Computed values

With GGA-PBEsol, we obtain for SrPb2S3 in P-3m1 a computed smallest valence-to-conduction band gap at the same k-point of 1.029 eV.
Calculations on B$_{6}$P$_{2}$AsSb$_{3}$ in P3m1, No. 156 with HSE yield a computed band gap of 0.67 eV.
Calculations on TiMo$_{7}$ in P4/mmm, No. 123 with GGA-PBEsol yield a V/N of 15.3 Å^3/atom.
Calculations on RbCuTe in P6$_{3}$/mmc, No. 194 with BEEF-vdW (remark: without LO-TO splitting) yield a highest phonon wavenumber at q = 0 (without LO–TO splitting) of 145 1/cm.
With GGA-PBEsol, we obtain for MgCd$_{2}$Zn$_{2}$O$_{5}$ in R3m, No. 160 (remark: doubtful: the gap is so narrow that the bands may be inverted) an average electron effective mass of 0.09 m_0.
Calculations on Y$_{4}$TeSe$_{3}$At$_{4}$ in Cm, No. 8 with HSE06+D3(BJ) yield a harmonic mean of the directional hole effective masses of 0.413 m_0.
Calculations on Cd$_{4}$SSe$_{2}$Te in P-4m2, No. 115 with GGA-PBEsol yield an elastic stiffness constant C$_{13}$ of 45.72 GPa, an elastic stiffness constant C$_{33}$ of 61.55 GPa, an elastic stiffness constant C$_{44}$ of 21.83 GPa, an isotropic Poisson ratio (VRH) of 0.364, an isotropic aggregate V$_{P}$ of 3.606 km/s and a transverse acoustic velocity v$_{T}$ in polycrystalline form of 1.669 km/s.
With GW (G₀W₀@PBEsol), we obtain for ScCd$_{3}$AlO$_{6}$ in R3m, No. 160 (at 16 GPa) a computed band gap of 1.85 eV.
With rigid-ion Morse (force field), we obtain for Mg$_{3}$ZnO$_{4}$ in Cmmm, No. 65 (+2.4% biaxial strain in the (001) plane) a V/N of 9.7 Å^3/atom.
With GGA-PBEsol, we obtain for Y4AgAl3 in I4/mmm a V/N of 23.0 Å^3/atom.
Calculations on IrSi$_{2}$ in Pnnm, No. 58 with r²SCAN yield a density of 8.832 g cm⁻³, a mean nearest-neighbour (NN) spacing of 2.411 Å, a lattice parameter a of 5.711 Å, a lattice parameter b of 5.794 Å, a cell length c of 2.823 Å and an average distance between Si and its 6 nearest neighbours of 2.557 Å.
Calculations on Mg$_{3}$Zn$_{3}$S$_{2}$Te$_{2}$Se$_{2}$ in Cm, No. 8 with r²SCAN yield a maximum phonon frequency at Γ (simulation cell) of 364.4 1/cm and an E$_{mix}$ (ref. Mg$_{3}$Zn$_{3}$S$_{2}$Te$_{4}$ and Mg$_{3}$Zn$_{3}$S$_{2}$Se$_{4}$, both Cm) of 27.63 meV per atom.
Calculations on BaRu$_{2}$Cd in R-3m, No. 166 with DFT-LDA yield a heat of formation of 0.38 eV per atom.
With Tersoff (force field), we obtain for GaN in P42/mnm a V/N of 12.2 Å^3/atom. In the lab, GaN (P63mc) shows a volume of 11.52 Å³/atom (diffraction).
With PET-OMat-S (machine-learned potential), we obtain for In$_{2}$GaNSb$_{2}$ in P3m1, No. 156 an elastic stiffness constant C$_{44}$ of 16.80 GPa, an isotropic Poisson ratio (VRH) of 0.336, an empirically estimated Vickers hardness of 2.531 GPa, an isotropic aggregate V$_{P}$ of 3.446 km/s, a transverse acoustic velocity v$_{T}$ in polycrystalline form of 1.711 km/s and a θ$_{D}$ from elastic constants of 190.8 K.
Calculations on SbAsS$_{3}$ in Pmn2$_{1}$, No. 31 with DSH yield a computed smallest valence-to-conduction band gap at the same k-point of 1.728 eV.
With HSE, we obtain for RuNiIr in I4mm, No. 107 an electronic density of states near the Fermi level (within about 0.2 eV) of 0.735 states/eV per atom and an average band velocity magnitude at E$_{F}$ of 5.733 10⁵ m/s.
With Tersoff (force field), we obtain for Si$_{3}$C in C2/m, No. 12 a lowest q = 0 optical phonon frequency ν$_{opt}$ (minus sign if imaginary) of 147.6 1/cm.
With GGA-PBEsol, we obtain for Rb$_{2}$KTeH in P4/mmm, No. 123 (+2% uniaxial strain along [100]) a lowest q = 0 optical phonon frequency ν$_{opt}$ (minus sign if imaginary) of 35.74 1/cm, a mean high-frequency relative permittivity of 4.008 and an orientationally averaged refractive index in the long-wavelength limit of 2.002.
With HSE, we obtain for NaCuC2 in P4/mmm (-2% biaxial strain in the (110) plane) a computed band gap of 1.93 eV.
With DFT-LDA, we obtain for BiGaF$_{6}$ in R-3, No. 148 (-1% biaxial strain in the (11-20) plane) a strain energy E$_{s}$ of 0.576 meV per atom and an average in-plane stress (σ$_{xx}$ + σ$_{yy}$)/2 (tensile > 0) of -0.690 GPa.
With GGA-PBEsol, we obtain for Mg$_{2}$Zn$_{3}$Al in R-3m, No. 166 (+0.8% biaxial strain in the (0001) plane) a computed band gap of 0.00 eV.
With HSE, we obtain for Mg$_{3}$BN$_{3}$ (magnesium boron nitride) in P6$_{3}$/m, No. 176 (at 6 GPa) a computed smallest valence-to-conduction band gap at the same k-point of 4.004 eV.
Calculations on Mg2HgZn2Se5 in I-4m2 (at 1.5 GPa) with r²SCAN yield a lattice parameter a of 4.107 Å, a cell length c of 29.36 Å, a density of 5.194 g cm⁻³ and a mean nearest-neighbour (NN) spacing of 2.498 Å.